First-principles data

| crystal | space group | case | functional | remark | result | measured |
|---|---|---|---|---|---|---|
| spinel ferrous chromite | - | - | r2SCAN+rVV10 | in its own antiferromagnetic order | total magnetic moment per atom 0.00 Bohr magnetons per atom | saturation moment per atom = 0.1143 μB (powder) |
| In₅RhCe | P4/mmm | - | BEEF-vdW | - | V/N 24.7 Å³ per atom | - |
| CdI2-type cobaltous iodide | - | - | PBE+D3 | - | lattice parameter along the a axis 3.854 Å; length of lattice vector c 6.148 Å | a = 3.96 Å |
| MgCr2O4 | Fd-3m | - | BEEF-vdW | in its own antiferromagnetic order | total magnetic moment per atom 0.00 Bohr magnetons per atom | - |
| siderite (iron(II) carbonate) | - | - | B3LYP, Reuss's bound, as under hydrostatic pressure | - | K0 107 GPa | bulk modulus = 123.7 GPa (siderite) |
| B1 common salt | - | - | PBE+D3 | - | theoretical band gap 5.24 eV | band gap = 8.61 eV (NaCl structure) |
| alpha-manganic oxide | Pbca | - | HSEsol | in its own antiferromagnetic order | total magnetic moment per atom 0.00 Bohr magnetons per atom | - |
| monteponite (cadmium monoxide) | - | - | rev-vdW-DF2 | - | V/N 13.2 Å³ per atom | volume = 12.95 Å³/atom (diffraction) |
| cubic perovskite potassium metaniobate | - | - | HSE06 | - | theoretical band gap 2.86 eV | - |
| sylvite (muriate of potash) | - | - | HSE06 | - | θD 234 K | Debye temperature = 235 K (cubic) |
| orthorhombic perovskite calcium zirconium trioxide | - | - | r2SCAN, Reuss's bound at 300 K | - | K0 157 GPa | bulk modulus = 154 GPa |
| KTaO3 | Pm-3m | - | vdW-DF3-opt2 | - | formation energy -2.89 eV/atom | formation enthalpy = -1408 kJ/mol (perovskite, powder, calorimetry) |
| Ni3TeO6 | R3 | - | optB86b-vdW | - | lattice parameter along the a axis 5.113 Å; length of lattice vector c 13.814 Å | a = 5.103, c = 13.755 Å (diffraction) |
| Ga₃SmK₃B₁₂S₁₂I | P6₃22 | single point on the r2SCAN geometry | HSE06 | 4f levels left out | theoretical band gap 3.41 eV | optical gap = 2.35 eV (diffuse reflectance) |
| Ca₄PrO(BO₃)₃ (PrCOB) | Cm | - | HSE06 | - | lattice parameter along the a axis 8.149 Å; unit-cell parameter b 16.039 Å; length of lattice vector c 3.621 Å; ∠(a, c) 101.47 deg | a = 8.135, b = 16.067, c = 3.602 Å (295 K, powder XRD, on the paper's own axes) |
| rock salt thorium nitride | Fm-3m | - | HSE06 | - | lattice parameter along the a axis 5.147 Å | a = 5.158 Å (NaCl-type, 298 K, recommended average) |